formula & space group & system & measured & functional & remark & result \\
\hline
Na$_{2}$O$_{2}$Pt & Immm & +0.5% uniaxial strain parallel to [001] & - & DFT-PBE & without LO-TO splitting & ω$_{max}$(Γ) 527 cm-1 \\
BeInN & P2$_{1}$/c & - & - & PBE+D4 & - & computed bandgap 0.00 eV \\
Na2CrO4 & Cmcm & - & - & HSEsol & - & computed bandgap 4.11 eV \\
LiGaMo2O8 & P-1 & -3.6% biaxial strain in the (010) plane & - & DFT-PBEsol & - & min. optical phonon freq. at Γ (imag. as negative) 85.25 cm-1; mean electronic dielectric constant ε$_{∞}$ 4.044; isotropically averaged refractive index n(λ → ∞) 2.011 \\
IrCoAl2 & P4/mmm & -1% uniaxial strain along [110] & - & DFT-PBE & - & density of electronic states g(E) within roughly 0.2 eV on either side of the Fermi level 0.260 states/eV per atom; mean Fermi speed 4.812 10⁵ m/s; spin polarisation near the Fermi level 33.79 %; maximum spin magnetic moment on a single atom 0.370 μ_B \\
Fe$_{2}$V & P$\bar{3}$m1 & - & - & revTPSS & - & density of states at the Fermi level 1.152 states/eV per atom; mean Fermi speed 3.010 10⁵ m/s; spin polarisation near the Fermi level -0.70 %; maximum spin magnetic moment on a single atom 1.164 μ_B \\
cubic barium zirconate & - & - & volume 14.73 Å³/atom (diffraction) & DFT-PBEsol & - & atomic volume 14.7 Å³ per atom \\
AlGa$_{2}$InS$_{6}$ & R3 & - & - & DFT (LDA) & - & atomic volume 18.3 Å³ per atom \\
CrTiCAs & R3m & - & - & SevenNet-l3i5 (machine-learned potential) & - & Debye characteristic temperature from elastic data 458.2 K \\
zinc-blende manganese mononitride & F$\bar{4}$3m & (110) biaxial strain, ε = -1% & - & PET-OMat-S (machine-learned potential) & - & strain energy 1.143 meV atom⁻¹; half-trace of the in-plane stress tensor (compression negative) -2.234 GPa \\
Ca$_{2}$O$_{6}$TiZr & P4mm & - & - & GW (G₀W₀@PBE) & - & computed smallest direct gap 4.990 eV \\
Mo$_{5}$N$_{6}$Nb & C2/m & +1.5% uniaxial strain parallel to [001] & - & DFT-PBEsol & - & atomic volume 10.0 Å³ per atom \\
chalcopyrite magnesium silicon nitride & - & - & MgSiN2 (wurtzite-type superstructure, orthorhombic, Pna21): band gap 5.6 eV (powder, X-ray absorption and emission spectroscopy) & DFT-PBEsol & - & computed bandgap 3.37 eV \\
YLuSc8Ga2N12 & C2/m & - & - & DFT-PBEsol & - & atomic volume 11.4 Å³ per atom \\
Ag$_{5}$In$_{3}$Sb$_{4}$ & Pmm2 & - & - & DFT-PBE & - & atomic volume 24.6 Å³ per atom \\
CrLiNaO$_{4}$ & Cmcm & - & - & LAK & doubtful & computed bandgap 2.44 eV \\